DFT results

We ran LDA on La2TiGeO7 (Cmc21) (shear strain of +4.5% between the [001] and [100] directions) and found that its computed Eg is 2.36 eV.
We ran HSE06 on KNbO3 (P4mm) (+5.4% shear strain between [110] and [001]) and found that its computed Eg is 3.41 eV.
When CeCu2Si2 (I4/mmm) (at 12 GPa) is calculated with PBEsol, the computed Eg is 0.00 eV. Measurements on CeCu2Si2 (I4/mmm) at ambient pressure find a band gap of 0 eV (a metal, no gap).
We ran HSE06 on Cd2Nb2O7 (C2/m) (lattice parameters set to Mg2Nb2O7 values) and found that its computed Eg is 4.72 eV.